Simulation summary

According to PBE0+D3(BJ)-ATM, ordered Cd₀.₂₅Zn₀.₇₅O (P3m1) has a theoretical smallest direct gap of 2.369 eV. When Cd0.25Zn0.75O (alloy, P63mc) is measured, the band gap is 2.46 eV (film, near-band-edge luminescence).

At the DFT-PBEsol level, a thin (110)-oriented layer of PdAl intermetallic (ca. 9 Å thick, outermost aluminum exchanged for magnesium) shows a work function of 4.13 eV.